Crystal, Symmetry, Case, Theory, Remark, Magnetic moment [μB/atom], measured
MoCrHf2N2, Amm2, -, r2SCAN, "doubtful: the run may have ended in a false, metastable or unconverged electronic or spin state", 0.46, -
tetragonal RuSrO3, I4/mcm, under 3 GPa, r2SCAN, -, 0.40, "RuSrO3 (orthorhombic perovskite, Pnma) at ambient pressure: saturation moment per atom 0.32 μB (single crystal, magnetization)"